## monoclinic NbTe2 [C2/m, monoclinic]
vdW-DF3-opt2 results
atomic volume: 26 Å³/atom
experiment: volume 26.20 Å³/atom (diffraction)

## CuGa5Te8 [P-42m, tetragonal]
r2SCAN+rVV10 results
κL along the highest-κ direction at 300 K (r2SCAN, BTE): 5.10 W m⁻¹ K⁻¹

## ZrMoN2 [Pnma, orthorhombic]
Boltzmann equation in r2SCAN results
remark: without scattering by electrons; metallic, and in good metals electrons carry most of the heat; the lattice part leaves out scattering by electrons, so may be too high
ratio of κL in the most conductive direction to that in the least conductive at 300 K (Boltzmann transport, r²SCAN): 1.55
κ_lat along the lowest-conductivity axis (T = 300 K, BTE, r²SCAN): 12.53 W m⁻¹ K⁻¹
directionally averaged lattice contribution to the thermal conductivity at 300 K (DFT, r2SCAN): 14.88 W m⁻¹ K⁻¹

## SiSeS [P21/c]
vdW-DF-cx results
net magnetization: 0.0 μB per atom

## Ni6AlGe [P4/mmm]
r2SCAN results
modulus of elasticity in shear: 104 GPa
Young's modulus of elasticity: 268 GPa

## cubic Laves phase TaBe2
derived from Eliashberg theory (on r2SCAN's linear response, with PBEsol's spin-orbit correction) results
defect-free depairing current density jdp: 0.00 MA/cm²

## orthorhombic ZnSiN2 [Pna21], (110) surface
r2SCAN results
specific surface energy: 2.1 J/m^2

## BiSbTe3 [P2/m, monoclinic], (001) surface plane
r2SCAN+rVV10 results
specific surface energy: 0.2 J/m^2

## NaBa2LaTi4O12 [I4/mmm, tetragonal]
r2SCAN results
atomic volume: 12 Å³/atom

## Ga4GeSb2Se [I-42m]
r2SCAN+rVV10 results
enthalpy of formation: -0.2 eV/atom

## cubic BaSnO3
r2SCAN results
κL along the highest-κ direction at 300 K (r2SCAN, BTE): 8.47 W m⁻¹ K⁻¹

## Mg2CdSe3 [Cc, monoclinic]
Boltzmann equation in the hybrid HSE06 results
κ_lat anisotropy (most conductive over least conductive direction) at T = 300 K in HSE06: 1.19
lowest principal lattice thermal conductivity κ_lat at T = 300 K with the HSE06 hybrid functional: 5.68 W m⁻¹ K⁻¹
mean relative phonon linewidth at 300 K (HSE06): 0.9 %
average lattice thermal conductivity at 300 K from the Boltzmann transport equation (HSE06): 6.15 W m⁻¹ K⁻¹

## LiVSi2O6 [C2/c, monoclinic]
r2SCAN+U results
maximum atomic magnetic moment μ_max: 1.50 Bohr magnetons
μ_0M_s: 0.00 T
energy by which FM order is favored over the best competing order: -16 meV per magnetic atom

## Li2ZnMnF6 [R3, rhombohedral]
r2SCAN results
mass density: 3.90 g/cm3
ΔE vs. competing phases: 14 meV atom⁻¹
atomisation energy per atom: 4.21 eV/atom

## Y4In2O [I4/mmm, tetragonal]
HSE06 results
calculated VBM–CBM gap: 0.0 eV

## Be4Te3Se [P-4m2, tetragonal]
strained cells' stresses (r2SCAN+rVV10) results
P-wave modulus M as provided to AMSET: 126 GPa